Computed values

Task: estimate the DFT-LDA result for TaMoC$_{2}$ (space group P-6m2).
Answer: cell volume per atom 11 Å^3/atom

Q: What does r2SCAN meta-GGA give for Lu$_{2}$S$_{3}$ (space group Pnma) (ε_[001] = -1%, uniaxial)?
A: The cell volume per atom is 20 Å^3/atom.

Q: What does r2SCAN meta-GGA give for LaGe$_{3}$ (space group P6$_{3}$/mmc)?
A: The cell volume per atom is 22 Å^3/atom.

Task: estimate the GGA-PBEsol result for Co2PtCu8 (space group C2/m).
Answer: cell volume per atom 12 Å^3/atom

Task: estimate the GGA-PBEsol result for NbCoAl (space group P-62m).
Answer: cell volume per atom 14 Å^3/atom

Task: estimate the BEEF-vdW result for BaRu2Ge2 (space group Fddd) (at 3 GPa).
Answer: cell volume per atom 21 Å^3/atom

Q: What does DFT-LDA give for ordered Si$_{0.75}$Ge$_{0.25}$C (space group Amm2) (pressure: 3 GPa)?
A: The cell volume per atom is 11 Å^3/atom.

Task: estimate the HSE06 hybrid DFT result for Gd$_{2}$C (space group R-3m) (ε_[0001] = -3%, uniaxial).
Answer: cell volume per atom 23 Å^3/atom

Q: What does HSE06+D3 give for ferroelectric thiourea (CH$_{4}$N$_{2}$S) (pressure: 2 GPa)?
A: The cell volume per atom is 9 Å^3/atom.

Task: estimate the r2SCAN meta-GGA result for CaCu3InS4 (space group Ama2).
Answer: cell volume per atom 20 Å^3/atom

Task: estimate the PBE+U result for HgNi$_{2}$O$_{4}$ (space group Fd-3m).
Answer: cell volume per atom 12 Å^3/atom

Task: estimate the SCAN+rVV10 result for Cs$_{3}$LuF$_{6}$ (space group Fm-3m).
Answer: cell volume per atom 23 Å^3/atom

Measurements on TaCoTe2 (P21/c) at ambient pressure find a volume of 22.21 Å³/atom (298 K, diffraction).
Task: estimate the rev-vdW-DF2 result for TaCoTe$_{2}$ (space group P2$_{1}$/c) (pressure: 3 GPa).
Answer: cell volume per atom 21 Å^3/atom

Q: What does PET-OMat-S (machine-learned potential) give for CaLaPt$_{2}$Si$_{4}$ (space group Amm2)?
A: The cell volume per atom is 19 Å^3/atom.

Q: What does optB88-vdW give for PbMn$_{2}$F$_{6}$ (space group P-31m) (AFM stacking of FM (0001) layers)?
A: The cell volume per atom is 16 Å^3/atom.

Q: What does PET-OMat-S (machine-learned potential) give for Pu$_{4}$BiPb$_{3}$ (space group Pm-3m) (remark: not the ground state)?
A: The cell volume per atom is 33 Å^3/atom.